First-principles data

Calculations on SrLaAuSTe2 in Cmcm ((001) in-plane biaxial strain of +1.6%, no out-of-plane cell relaxation) with PBEsol (remark: without LO-TO splitting) yield a maximum zone-center phonon frequency (no LO-TO splitting) of 240 cm^-1. Calculations on BaCu2HfS4 in I222 (under uniaxial strain of +2.4% in the [100] direction, other dimensions fixed) with PBEsol (remark: without LO-TO splitting) yield a maximum zone-center phonon frequency (no LO-TO splitting) of 357 cm^-1. Calculations on TaPd2Cu in I4/mmm with HSE06 (remark: without LO-TO splitting) yield a maximum zone-center phonon frequency (no LO-TO splitting) of 223 cm^-1. With PBEsol, we obtain for D019 Fe3Ga in P63/mmc (remark: without LO-TO splitting) a maximum zone-center phonon frequency (no LO-TO splitting) of 310 cm^-1. Calculations on AgZn2I5 in P1 with r2SCAN (remark: without LO-TO splitting) yield a maximum zone-center phonon frequency (no LO-TO splitting) of 206 cm^-1. With r2SCAN, we obtain for BeZn3Se4 in I-42m (remark: without LO-TO splitting) a maximum zone-center phonon frequency (no LO-TO splitting) of 467 cm^-1. Calculations on NbCo4Al in F-43m (-1.5% [001] uniaxial strain) with HSE06 (remark: without LO-TO splitting) yield a maximum zone-center phonon frequency (no LO-TO splitting) of 403 cm^-1. With HSE06, we obtain for Ti4Ni4In2SbAs in I-4 (remark: without LO-TO splitting) a maximum zone-center phonon frequency (no LO-TO splitting) of 292 cm^-1. With PBEsol, we obtain for Mo3Bi in Pm-3n (remark: without LO-TO splitting) a maximum zone-center phonon frequency (no LO-TO splitting) of 212 cm^-1. With r2SCAN, we obtain for Mg4Sc4ZnCu in Cmmm (remark: without LO-TO splitting) a maximum zone-center phonon frequency (no LO-TO splitting) of 268 cm^-1. With PBEsol, we obtain for PtPd6Cu in Fm-3m (remark: without LO-TO splitting) a maximum zone-center phonon frequency (no LO-TO splitting) of 251 cm^-1. Calculations on Hf2ZrGa3 in Cmmm (ε_biax = +2.25% in the (001) plane) with MACE-MPA-0 (machine-learned potential) (remark: without LO-TO splitting) yield a maximum zone-center phonon frequency (no LO-TO splitting) of 173 cm^-1. With PET-OMAD-S (machine-learned potential), we obtain for Ti3Ga in Pm-3n (remark: without LO-TO splitting) a maximum zone-center phonon frequency (no LO-TO splitting) of 276 cm^-1. With r2SCAN, we obtain for ZnRhF6 in R-3 (remark: without LO-TO splitting) a maximum zone-center phonon frequency (no LO-TO splitting) of 613 cm^-1. Calculations on TiAu4 in I4/m (ε_biax = +2.4% in the (110) plane) with PBEsol (remark: without LO-TO splitting) yield a maximum zone-center phonon frequency (no LO-TO splitting) of 206 cm^-1. Calculations on orthorhombic lithium magnesium nitride with PBEsol (remark: without LO-TO splitting) yield a maximum zone-center phonon frequency (no LO-TO splitting) of 610 cm^-1. Calculations on chalcopyrite magnesium silicon arsenide in I-42d ((001) in-plane biaxial strain of +3%, no out-of-plane cell relaxation) with r2SCAN (remark: without LO-TO splitting) yield a maximum zone-center phonon frequency (no LO-TO splitting) of 370 cm^-1. With r2SCAN+D3(BJ), we obtain for Ti3SeS5 in R3 (remark: without LO-TO splitting) a maximum zone-center phonon frequency (no LO-TO splitting) of 373 cm^-1. Calculations on SnSeTe in C2/m with PBEsol (remark: without LO-TO splitting) yield a maximum zone-center phonon frequency (no LO-TO splitting) of 178 cm^-1. Calculations on hexagonal diamond silicon (under uniaxial strain of +1% in the [0001] direction, other dimensions fixed) with HSE12 (remark: without LO-TO splitting) yield a maximum zone-center phonon frequency (no LO-TO splitting) of 528 cm^-1. Experiment gives unstrained Si (4-layer polytype, P63/mmc) a highest zone-centre phonon of 516 cm⁻¹ (powder, Raman at room temperature). With r2SCAN, we obtain for CdSc3C in Pm-3m (remark: without LO-TO splitting) a maximum zone-center phonon frequency (no LO-TO splitting) of 401 cm^-1. With PBEsol+D3(BJ), we obtain for GaPSiSe in P3m1 (remark: without LO-TO splitting) a maximum zone-center phonon frequency (no LO-TO splitting) of 471 cm^-1. With MACE-MPA-0 (machine-learned potential), we obtain for CrAu5 in P2/m (remark: not the ground state; without LO-TO splitting) a maximum zone-center phonon frequency (no LO-TO splitting) of 167 cm^-1. Calculations on VRuAs in F-43m with r2SCAN (remark: without LO-TO splitting) yield a maximum zone-center phonon frequency (no LO-TO splitting) of 259 cm^-1. Calculations on Sb3Al2P3As2 in Imm2 with MACE-MPA-0 (machine-learned potential) (remark: without LO-TO splitting) yield a maximum zone-center phonon frequency (no LO-TO splitting) of 395 cm^-1. With PBEsol, we obtain for Ag3BiSe4 in C2/m (remark: without LO-TO splitting) a maximum zone-center phonon frequency (no LO-TO splitting) of 195 cm^-1. With r2SCAN, we obtain for strontium nitride in R-3c (remark: without LO-TO splitting) a maximum zone-center phonon frequency (no LO-TO splitting) of 391 cm^-1. Calculations on Ga4P3Bi in R3m with PBEsol (remark: without LO-TO splitting) yield a maximum zone-center phonon frequency (no LO-TO splitting) of 355 cm^-1. With MACE-MPA-0 (machine-learned potential), we obtain for LaAgIn3 in I4mm (remark: without LO-TO splitting) a maximum zone-center phonon frequency (no LO-TO splitting) of 183 cm^-1. With MACE-MPA-0 (machine-learned potential), we obtain for HgTlAs3O6 in R3 (remark: without LO-TO splitting) a maximum zone-center phonon frequency (no LO-TO splitting) of 728 cm^-1. Calculations on GaSCl in P21/m with optPBE-vdW (remark: without LO-TO splitting) yield a maximum zone-center phonon frequency (no LO-TO splitting) of 415 cm^-1. With PBEsol, we obtain for RbCu4S3 in P4/mmm (remark: without LO-TO splitting) a maximum zone-center phonon frequency (no LO-TO splitting) of 296 cm^-1.